According to r²SCAN, α-Sr2VO4 [I4/mmm] has a volume of 13.1 Å³/atom. In the lab, it shows a volume of 13.22 Å³/atom (diffraction).

At the MEAM (force field) level, CoNi3Al4 [Pmmm] (+1% biaxial strain in the (100) plane) shows a volume of 12.0 Å³/atom.

At the GGA-PBEsol level, BaAl2ZrO6 [R32] shows a CBM effective mass of 1.45 m_0.

According to DFT-LDA, Zr3Pd2PtIn3 [P-62m, no. 189] has a DOS near EF (about ±0.2 eV) of 0.460 states/eV per atom.

At the PET-MAD-S 1.6 (machine-learned potential) level, KInSe [Cmcm] shows a lowest zone-center optical phonon frequency (negative if imaginary) of 55.98 1/cm.

At the GGA-PBEsol level, BaYLiTe3 [Cmcm, no. 63] shows an isotropic aggregate VS of 1.892 km s⁻¹ and a Debye temperature ΘD from the average sound velocity of 199.6 K.

At the GGA-PBEsol level, CoNiSi2 [P2_1/m, no. 11] shows a DOS near EF (about ±0.2 eV) of 0.369 states/eV per atom, a spin polarization near the Fermi level of -24.86 % and a largest atomic spin magnetic moment of 0.329 μB.

At the DFT-LDA level, Ge6SSe4Te [P3m1, no. 156] (remark: doubtful: it includes the strain energy of another functional's geometry) shows a formation energy from the elements of -0.19 eV atom⁻¹.

According to PET-OMat-S (machine-learned potential), InPS3Se [P1, no. 1] has a B0 of 14 GPa.

According to AM05, HCoOCl [P6_3mc, no. 186] (udud magnetic order) has a magnetization M of 0.00 μ_B/atom.

At the r²SCAN level, Mn5Pt [Cmmm, no. 65] ([001], [100] shear strain component = +2.25%) shows a magnetization M of 0.00 μ_B/atom.

At the WC level, Sc4Ag2HgAl [R-3m, no. 166] shows a DOS near EF (about ±0.2 eV) of 0.899 states/eV per atom.

According to GGA-PBEsol, Ga2Si2O7 [C2/m] (-2.4% uniaxial strain along [001]) has a CBM effective mass of 0.38 m_0.

At the r2SCAN+D3(BJ)-ATM level, Pt2PdSe6 [P-31m, no. 162] ([11-20], [1-100] shear strain component = +2.25%) shows a DOS near EF (about ±0.2 eV) of 0.238 states/eV per atom, a strain-induced change in total energy of 1.830 meV atom⁻¹ and a shear stress τ of 1.261 GPa.

At the GGA-PBEsol level, Cu2CdO4 [I4_1/a, no. 88] (-1.5% equibiaxial strain in (001)) shows a volume of 10.4 Å³/atom.

According to r²SCAN, HfNi2Si2 [I4/mmm, no. 139] (+1% uniaxial strain parallel to [110]) has a DOS near EF (about ±0.2 eV) of 0.478 states/eV per atom, a strain-induced change in total energy of 0.685 meV atom⁻¹ and a uniaxial stress (tension positive) of 1.917 GPa.